Within hybrid DFT (HSE06), ordered In₀.₂₅Ga₀.₇₅Sb (space group Pm) is found to have a cell volume per atom of 30.4 Å3/atom.

TeV₃ (space group Pm3̄m) was studied in optB88-vdW, where its density of states within about 0.2 eV of the Fermi energy equals 0.952 states/eV per atom and its ⟨v_F⟩ equals 2.770 10⁵ m/s.

Within DD-RSH-CAM, ScI3 (space group R-3) (+1.5% biaxial strain in the (0001) plane) is found to have a calculated min. direct gap of 4.254 eV.

Within DFT-PBEsol, AlInS₃ (space group R3c) is found to have a c13 of 52.05 GPa, a c33 of 137.6 GPa, a c44 of 34.27 GPa, a ν_VRH of 0.306, a v_L (polycrystal) of 5.856 km/s and an aggregate shear-wave velocity V_S of 3.097 km/s.

hexagonal-diamond Ge (space group P63/mmc) (-1% uniaxial strain along [1-100]) was studied in GFN1-xTB (tight binding), where its calculated energy gap equals 0.00 eV.

Within hybrid DFT (HSE06), strontium thioaluminate (space group Cccm) is found to have a calculated min. direct gap of 5.037 eV.

In experiments on unstrained InGaP2 (alloy, F-43m), the band gap is 1.9 eV (295 K). InGaP2 (space group P3m1) (-2.25% uniaxial strain along [1-100], other dimensions held) was studied in DSH, where its calculated min. direct gap equals 1.598 eV.

F₅Fr₂NbO (space group I4mm) (under uniaxial strain of -4.5% in the [100] direction) was studied in PET-MAD-S 1.6 (machine-learned potential), where its cell volume per atom equals 23.7 Å3/atom.

In the lab, unstrained MgAl2O4 (Fd-3m) shows a volume of 9.45 Å³/atom (diffraction). MgAl2O4 spinel (space group Fd-3m) (-1% uniaxial strain along [110]) was studied in MACE-MPA-0 (machine-learned potential), where its cell volume per atom equals 9.7 Å3/atom.

SiGe (space group R-3m) (-0.75% biaxial strain in the (0001) plane) was studied in WC, where its calculated min. direct gap equals 0.513 eV.

Within MACE-MPA-0 (machine-learned potential), YAl2 (space group P6/mmm) (-2% biaxial strain in the (0001) plane) is found to have a cell volume per atom of 20.4 Å3/atom.

Within DFT (r2SCAN), GaAl3PAs3 (space group Cm) (-1% biaxial strain in the (010) plane) (remark: without LO-TO splitting) is found to have a highest Γ-point phonon frequency of 428 1/cm.

gadolinium oxyfluoride (space group R3̄m) was studied in PBEsol+U, where its highest spin magnetic moment among all atomic sites equals 6.847 μB.

AgAlCu₂S₄ (space group I4̄2m) was studied in DFT-PBEsol, where its ΔE_f equals -0.46 eV atom⁻¹.

Within DFT (r2SCAN), Be₃Se₄Zn (space group P4̄3m) is found to have a highest phonon frequency at q = 0 for the cell used in the calculation of 551.7 1/cm and an E_mix (ref. ZnSe and BeSe, both F4̄3m) of 24.73 meV per atom.

Within DFT (r2SCAN), SrZn2 (space group P4/nmm) (on the lattice of SrAl2) is found to have a density of states within about 0.2 eV of the Fermi energy of 0.654 states/eV per atom, a Drude plasma energy ħω_p averaged over directions of 4.618 eV, an intraband plasma energy for polarisation parallel to the basal plane of 5.320 eV, an ω_p ∥ c of 2.715 eV, a (ρλ)_avg over directions of 14.05 10⁻¹⁶ Ω m² and a ρλ figure of merit for basal-plane transport of 10.72 10⁻¹⁶ Ω m².

Within r2SCAN+SOC, TiNi3In2 (space group P4/mmm) is found to have a cell volume per atom of 14.5 Å3/atom.

Al₂C (space group P3̄m1) was studied in DFT (r2SCAN), where its (ρλ)_c equals 16.98 10⁻¹⁶ Ω m².

fluorine (space group Cmce) was studied in DD-r2SCANH, where its calculated min. direct gap equals 13.21 eV.

BiBrCa₂ (space group R3̄m) (under uniaxial strain of +2% in the [0001] direction) was studied in hybrid DFT (HSE06), where its calculated min. direct gap equals 1.115 eV, its strain energy equals 1.136 meV per atom and its axial stress under uniaxial loading (tensile positive) equals 0.551 GPa.

Within DFT (r2SCAN), YbPdCu4 (space group F-43m) is found to have a lowest zone-centre optic mode frequency (negative when imaginary) of 96.68 1/cm.

In experiments on Fe (Im-3m), the transverse speed of sound is 3.23 km/s (293 K, isotropic solid). In experiments on Fe (phase not stated), the Debye temperature is 464 K (calorimetric, from specific heat at very low temperatures). ε-iron was studied in DFT (r2SCAN) (remark: doubtful: two programs disagree under PBEsol), where its aggregate shear-wave velocity V_S equals 4.590 km/s and its elastic Debye temperature θ_D equals 706.8 K.

Na2Mg2SbBi (space group P4mm) was studied in hybrid DFT (HSE06), where its calculated energy gap equals 1.22 eV.

Experimentally, AgCuS (Cmcm) has a volume of 18.00 Å³/atom (diffraction). Within MACE-MPA-0 (machine-learned potential), silver copper sulfide (space group Cmcm) is found to have a cell volume per atom of 19.6 Å3/atom.